Simulation summary

Formula	Symmetry	Case	Functional	Result	observed
rocksalt silver monochloride	-	temperature: 300, carriers: holes, doping: 19	r2SCAN's bands with HSE06's correction to the gap (with spin-orbit coupling)	calculated band gap with spin-orbit coupling 2.36 eV	band gap 3.25 eV (indirect)
lead scandium antimonate (Pb2ScSbO6)	R3	temperature: 300, carriers: holes, doping: 19	r2SCAN's bands with HSE06's correction to the gap (with spin-orbit coupling)	calculated band gap with spin-orbit coupling 3.92 eV	-
KAg2Cl3	Immm	-	r2SCAN's bands with HSE06's correction to the gap (with spin-orbit coupling)	calculated band gap with spin-orbit coupling 2.68 eV	-
orthorhombic Bi2Se3	Pnma	gap: G0W0, wavelength: 589, thickness: 500	G0W0@r2SCAN (with r2SCAN's spin-orbit coupling added)	calculated band gap with spin-orbit coupling 1.06 eV; calculated excess of the least direct gap over the band gap with spin-orbit coupling 0.00 eV	Bi2Se3 (tetradymite type, R-3m): band gap 0.28 eV
CsRbSn2O3	R-3m	temperature: 300, carriers: holes, doping: 19	derived from HSE06 and from r2SCAN's bands with HSE06's correction to the gap (with spin-orbit coupling)	calculated band gap with spin-orbit coupling 1.74 eV	-
KAuS2	C2/m	gap: HSE06, wavelength: 589, thickness: 500	HSE06 (with r2SCAN's spin-orbit coupling added)	calculated band gap with spin-orbit coupling 1.53 eV; calculated excess of the least direct gap over the band gap with spin-orbit coupling 0.70 eV	-
RbGaSbH	P3m1	temperature: 300, bands: hse06, carriers: electrons, doping: 19	derived from HSE06 and from r2SCAN's bands fitted to HSE06's (with spin-orbit coupling)	calculated band gap with spin-orbit coupling 1.14 eV	-
CaAl2Se4	R-3m	temperature: 300, bands: hse06, carriers: holes, doping: 19	derived from HSE06+D3 and from r2SCAN's bands fitted to HSE06's (with spin-orbit coupling)	calculated band gap with spin-orbit coupling 1.67 eV	-
TeO3	R-3c	temperature: 300, bands: hse06, carriers: holes, doping: 19	derived from HSE06 and from r2SCAN's bands fitted to HSE06's (with spin-orbit coupling)	calculated band gap with spin-orbit coupling 2.93 eV	optical gap 3.1 eV (at an unstated temperature, by diffuse reflectance)
Ba7HfSn6O21	R-3m	-	HSE06	calculated band gap with spin-orbit coupling 3.06 eV; density 7.37 g/cm³; energy above competing phases -1 meV/atom	-
AlPN2	Cc	temperature: 300, bands: hse06, carriers: holes, doping: 19	derived from HSE06 and from r2SCAN's bands fitted to HSE06's (with spin-orbit coupling)	calculated band gap with spin-orbit coupling 3.15 eV	-
α-BIBO	C2	gap: HSE06, wavelength: 589, thickness: 500	HSE06, changed by as much as spin-orbit coupling changes PBE's	calculated band gap with spin-orbit coupling 4.87 eV	band gap 4.55 eV (single crystal)